Calculated properties

Compound, Symmetry, Case, observed, Method, Remark, Result
monoclinic NaLaAg2Zn2, #8, -, -, PET-OMAD-S (machine-learned potential), -, volume 21 Å³ per atom
rhombohedral BiFeO3, -, "neutral missing Fe atom (V_Fe), supercell size: 30 atoms", -, GGA-PBE, -, net spin moment of the cell 0.000 μB; largest spin moment on one atom 3.546 μB
monoclinic In2GaAl2As5 (010), #8, slab thickness = 6.2 Å, -, GGA-PBEsol, -, mean distance to the nearest neighbour 2.486 Å; distance between the film's outermost nuclei 4.796 Å; shortest distance between two atoms 2.429 Å
rhombohedral Au2CuSn3 (11-20), #167, slab thickness = 11.1 Å, -, GGA-PBE, -, work function 4.2 eV
PtS, P42/mmc, "(101) surface, 18.1 Å film", "PtS (tetragonal, B17, P42/mmc): band gap = 0.64 eV (polycrystal, thermal gap, p-type)", HSE, -, calculated band gap 1.4 eV
trigonal TiMoCN, #156, "F substitutional on C (F_C) (site 2 of 2), site fraction 1/8", -, r²SCAN, -, density of states within about 0.4 eV of the Fermi level 0.454 states/eV per atom
trigonal TaMoSSe3, #156, "neutral missing Se atom (V_Se) (site 2 of 3), 24-atom host supercell, chemical potentials taken from the elemental phases", -, rev-vdW-DF2, doubtful: it includes the strain energy of another functional's geometry, formation energy 2.4 eV
InAlP2, P-4m2, "neutral In vacancy, 32-atom cell", -, mBJ, doubtful, net spin moment of the cell 1.074 μB
monoclinic In2GaSe2S, #8, "2D slab, layer count 1", -, HSE06@PBE, -, ionization potential 6.5 eV
CdI2-type GeI2, #164, "2D slab, 2L", -, GGA-PBE, -, mean electron effective mass 0.22 electron masses
wurtzite InAs (10-10), -, slab thickness = 15.1 Å, "InAs (F-43m): surface energy = 0.43 J/m² (single crystal, (110) face, indentation)", LDA, doubtful: it includes the strain energy of another functional's geometry, surface energy 0.5 J/m²
monoclinic SiO2 (010), #9, slab thickness = 4.4 Å, SiO2 (phase not stated): mean surface energy = 0.307 J/m² (silica), GGA-PBEsol, -, surface energy 0.6 J/m²
orthorhombic La2NiO4, #69, -, "La2NiO4 (P42/ncm): ordered moment = 1.7 μB (for Ni, roughly)", revPBE, -, density of states within about 0.4 eV of the Fermi level 0.384 states/eV per atom; spin polarisation near the Fermi level -68.47 %; largest spin moment on one atom 1.003 μB
trigonal SnGeC2, #156, "Ga substitutional on Ge (Ga_Ge) (site 2 of 2), site fraction 1/8", -, MACE-MPA-0 (machine-learned potential), -, substitution energy 0.2 eV
monoclinic Fe4Co, #12, -, -, GGA-PBE, doubtful: it includes the strain energy of another functional's geometry, formation energy 0.2 eV per atom
rhombohedral MoSeTe, #160, -, -, HSE06@PBE, -, calculated band gap 0.9 eV
NaReO4, I41/a, "(001) surface, 5.8 Å film", -, r²SCAN, -, ionization potential 8.4 eV
PtCoOSe, R3m, "(11-20) surface, 6.3 Å film", -, GGA-PBE, -, surface energy 0.6 J/m²
orthorhombic GeSi5 (100), #44, 7.8 Å thick hydrogen-passivated film, -, GGA-PBEsol, -, ionization potential 4.6 eV
HfSiSe, P4/nmm, "(100) surface, 7.2 Å film", -, HSEsol, -, calculated band gap 0.2 eV
ferroelectric NaNO2 (110), -, slab thickness = 14.8 Å, -, revTPSS, -, electron affinity 3.1 eV
B9GeAl2Sb12, Cm, far pair, -, GGA-PBEsol, -, density of states within about 0.4 eV of the Fermi level 0.170 states/eV per atom; interaction energy of the pair (negative for attraction) -0.225 eV
fluorite-type CoSi2 (110), #225, slab thickness = 9.4 Å, -, SevenNet-0 (machine-learned potential), -, surface energy 1.0 J/m²
rhombohedral MgZnSe2 (10-10), #166, slab thickness = 7.7 Å, -, PBEsol+D3(BJ), -, ionization potential 5.1 eV
hexagonal ZrN (10-10), #194, slab thickness = 8.2 Å, -, GGA-PBE, doubtful: it includes the strain energy of another functional's geometry, surface energy 2.1 J/m²
trigonal InAlPAs (11-20), #156, slab thickness = 10.3 Å, -, RPBE, doubtful: it includes the strain energy of another functional's geometry, surface energy 0.4 J/m²
Ta4Nb2AsPC4, Cm, -, -, LAK, -, density of states within about 0.4 eV of the Fermi level 0.455 states/eV per atom
hexagonal TaN (10-10), #189, slab thickness = 16.6 Å, "TaN (phase not stated): work function = 4.3 eV (film, approximate, gate metal)", GGA-PBE, -, work function 4.4 eV
monoclinic ZnSiS3 (010), #9, slab thickness = 5.6 Å, -, GGA-PBEsol, -, electron affinity 4.7 eV
trigonal HfNbCrN3 (11-20), #156, slab thickness = 6.3 Å, -, r²SCAN, doubtful: it includes the strain energy of another functional's geometry, surface energy 2.5 J/m²
PbZrS2F2, -, sheet, -, GGA-PBE, doubtful, ionization potential 6.7 eV
monoclinic GeSiN2O (100), #4, slab thickness = 4.8 Å, -, PBE0@PBE, -, electron affinity 3.4 eV